At the r2SCAN level, GeOs$_{3}$Sc$_{3}$Si$_{2}$ (No. 189) shows a magnetic moment per atom of 0.00 μ_B/atom.
According to the learned potential PET-MAD (on structures that it relaxed and DFT didn't), O$_{6}$ReTa (No. 4) (ion: Li, by: interstitial) has a migration energy of interstitial lithium from a machine-learned potential of 0.46 eV.
At the r2SCAN level, IrNb$_{3}$ (No. 223) shows a calculated band gap E$_{g}$ of 0.00 eV. Measurements on IrNb3 (Pm-3n) find a band gap of 0 eV (a metal, no gap).
At the HSE06 level, rubidium diuranate (Rb$_{2}$U$_{2}$O$_{7}$) (No. 14) shows a calculated band gap E$_{g}$ of 3.64 eV.
According to r2SCAN, rhombohedral perovskite lanthanum cobalt oxide has a magnetic moment per atom of 0.00 μ_B/atom. Experiment gives LaCoO3 (phase not stated) a saturation moment per atom of 0.14 μB (epitaxial film under tensile strain).
At the r2SCAN+rVV10 level, the (0001) facet of lead(IV) oxide (PbO$_{2}$) (No. 164) shows an E$_{vac}$ − E$_{VBM}$ of 8.24 eV.
According to PBE, CaIrAl (Pnma) has a density ρ of 7.32 g/cm³, an energy above the convex hull of competing phases of -30 meV/atom, a cohesive energy E$_{c}$ of 4.89 eV atom⁻¹ and a N(E$_{F}$) of 0.42 per eV per atom.
According to our DFT code (PBEsol), HfO2: polar orthorhombic HfO2 with 1 O, 1 Si, 1 Y and 1 H added, and 2 Hf removed, in charge state −2, structure 6a893d has an E$_{rel}$ (start = 0) of -1.01 eV.
According to r2SCAN, AcAlSi (No. 187) (face: (0 0 1), rich: Ac) has a minimum surface energy over (001) terminations at the highest allowed actinium chemical potential of 0.81 J/m^2 and a work function of the most stable (001) termination in the Ac-rich limit of 3.34 eV.
At the r2SCAN+D4 level, orthorhombic germanium monoselenide shows a magnetic moment per atom of 0.00 μ_B/atom.
According to r2SCAN+rVV10, Ra2Ca2Bi2O (I4/mmm) has a formation enthalpy of -1.71 eV atom⁻¹.
At the VASP (PBEsol) level, Ti Σ7(21-30) with P shows a GB energy of 0.168 J/m^2, a segregation energy E$_{seg}$ of -0.839 eV per solute, a segregation energy E$_{seg}$ of the most weakly bound solute atom of -0.839 eV and a grain boundary expansion of 0.326 Å.
At the r2SCAN level, GeN$_{3}$Ti$_{4}$ (No. 194) shows a density ρ of 5.73 g/cm³, an energy above the convex hull of competing phases of 10 meV/atom, a cohesive energy E$_{c}$ of 6.24 eV atom⁻¹ and a N(E$_{F}$) of 0.45 per eV per atom.
According to r2SCAN, L21 Co$_{2}$GeMn has a density ρ of 8.87 g/cm³, an energy above the convex hull of competing phases of -44 meV/atom, a cohesive energy E$_{c}$ of 4.41 eV atom⁻¹ and a N(E$_{F}$) of 0.31 per eV per atom.
At the r2SCAN level, Na4BaO3 (C2/m) shows a formation enthalpy of -1.66 eV atom⁻¹.
According to r2SCAN+rVV10, Zr11Te8 (P2/m) has an average volume per atom of 26.9 Å3/atom.
At the r2SCAN level, Ba$_{2}$O$_{4}$Th (No. 55) shows a magnetic moment per atom of 0.00 μ_B/atom.
According to r2SCAN, NiSc (110) (No. 221) (no spin) has a surface energy of 1.45 J/m^2.
At the DD-RSH-CAM with spin-orbit coupling level, NH4K3I4 (I-43m) shows a calculated band gap E$_{g}$ of 5.76 eV.
According to r2SCAN+rVV10, Cs2Pt5GaP2 (P4/mmm) has an average volume per atom of 25.1 Å3/atom.
According to r2SCAN+rVV10, Mn(OH)$_{2}$·2H$_{2}$O (No. 12) has a density ρ of 2.65 g/cm³ and a cohesive energy E$_{c}$ of 3.67 eV atom⁻¹.
At the r2SCAN level, AsCoV (No. 62) shows a largest atomic magnetic moment of 1.70 μB and a magnetization of 0.00 T.
At the PBE level, Cu$_{2}$ScY (110) (No. 225) shows a surface energy of 1.12 J/m^2.
At the r2SCAN+rVV10 level, Au$_{2}$BaS$_{4}$Sn (No. 23) shows an average volume per atom of 25.9 Å3/atom.
At the r2SCAN+rVV10 level, Ba$_{2}$KPt (0001) (No. 156) shows a surface energy of 0.17 J/m^2.
At the VASP (PBEsol with hybrid band edges) level, CdTe incorporating 50% ZnTe and 10^18.13 phosphorus atoms per cm³, grown at 750 °C with anion share 0.15 under a hydrogen pressure of 10^0 bar and subsequently heat-treated at 400 °C shows a log₁₀(p/cm⁻³) of 17.91, an E$_{A}$ − E$_{V}$ of 0.0472 eV, a decimal logarithm of the compensation charge density in cm⁻³ of 17.28 and a supersaturation Δμ of -0.160 eV.
At the r2SCAN+rVV10 level, lanthanum sulfide chloride (LaSCl) (No. 166) shows a formation enthalpy of -2.67 eV atom⁻¹.
At the PBEsol level, GeNiPr (No. 129) shows a density ρ of 7.69 g/cm³ and a N(E$_{F}$) of 0.99 per eV per atom.
According to LDA, In$_{2}$Pt$_{2}$Sn (No. 194) has a formation enthalpy of -0.49 eV atom⁻¹.
According to HSE06, Cu2ZnHfTe4 (P-42m) has a calculated band gap E$_{g}$ of 2.09 eV.
At the r2SCAN level, CoLuSi$_{3}$ (No. 107) shows a magnetic moment per atom of 0.00 μ_B/atom.
According to r2SCAN, Mn$_{3}$ReSb$_{2}$ (No. 115) has an average volume per atom of 18.0 Å3/atom.